DFT results

Q: What does r2SCAN+rVV10 give for trigonal germanium dibromide [No. 164]?
A: The bulk modulus is 19 GPa.

Task: estimate the MACE-MPA-0+D3(BJ) (machine-learned potential) result for Th2NAsO [Cm].
Answer: bulk modulus 123 GPa

Task: estimate the PET-OMAD-S (machine-learned potential) result for In2Al5P6As [R3m].
Answer: bulk modulus 75 GPa

Q: What does vdW-DF2 give for tetragonal YSc2SnC [No. 123]?
A: The bulk modulus is 84 GPa.

Task: estimate the EAM (force field) result for tetragonal CoPtNi2Ag4 [No. 107].
Answer: bulk modulus 151 GPa

Q: What does PBEsol give for trigonal Pt2ZnIn2 [No. 164] (at 8 GPa)?
A: The bulk modulus is 178 GPa.

Q: What does PET-MAD-S 1.6+D3(BJ) (machine-learned potential) give for rhombohedral RbAgF6 [No. 148]?
A: The bulk modulus is 24 GPa.

Q: What does r²SCAN give for orthorhombic VTiAs2 [No. 26] (on the lattice of VCrAs2)?
A: The bulk modulus is 198 GPa.

Task: estimate the PET-OMat-S (machine-learned potential) result for tetragonal Nb3Ru4Ni [No. 139].
Answer: bulk modulus 222 GPa

Q: What does PET-OMat-S (machine-learned potential) give for orthorhombic Ca2FeRu3Si2P2 [No. 46]?
A: The bulk modulus is 112 GPa.

Q: What does HSE06 give for tetragonal Hf3Mn2Ag [No. 123]?
A: The bulk modulus is 138 GPa.

Q: What does PBEsol give for tetragonal LaCoSiP [No. 129]?
A: The bulk modulus is 101 GPa.

Task: estimate the PET-MAD-S 1.6+D3(BJ) (machine-learned potential) result for Hg2SnSiP4 [Ama2].
Answer: bulk modulus 71 GPa

Q: What does r²SCAN give for monoclinic LiGaSTe [No. 9]?
A: The bulk modulus is 37 GPa.

Q: What does PET-OMat-S (machine-learned potential) give for monoclinic Na2AlScTe4 [No. 10]?
A: The bulk modulus is 33 GPa.

Q: What does MACE-MPA-0+D3(BJ) (machine-learned potential) give for rhombohedral Ca3SiN3 [No. 148]?
A: The bulk modulus is 94 GPa.

Task: estimate the PET-OMat-S (machine-learned potential) result for Mo4Al [I4/m].
Answer: bulk modulus 216 GPa

Task: estimate the PBEsol result for tetragonal BeZn4Te5 [No. 82] (on the lattice of BeCd4Te5).
Answer: bulk modulus 23 GPa

Task: estimate the r²SCAN result for SrMoO4 [I41/amd].
Answer: bulk modulus 68 GPa
Measurements on SrMoO4 (I41/a) find a bulk modulus of 73 GPa (from elastic constants compiled in Landolt-Börnstein).

Task: estimate the r²SCAN result for tetragonal Ni9ZnAs2 [No. 123].
Answer: bulk modulus 203 GPa

Q: What does MEAM (force field) give for γ′-TiNi3?
A: The bulk modulus is 155 GPa.

Task: estimate the PBEsol result for cubic strontium hexaboride [No. 221].
Answer: bulk modulus 152 GPa

Q: What does r²SCAN give for orthorhombic Ba2Ru4As3P [No. 38]?
A: The bulk modulus is 87 GPa.

Q: What does PET-OMAD-S (machine-learned potential) give for tetragonal CaZnSb2 [No. 139]?
A: The bulk modulus is 45 GPa.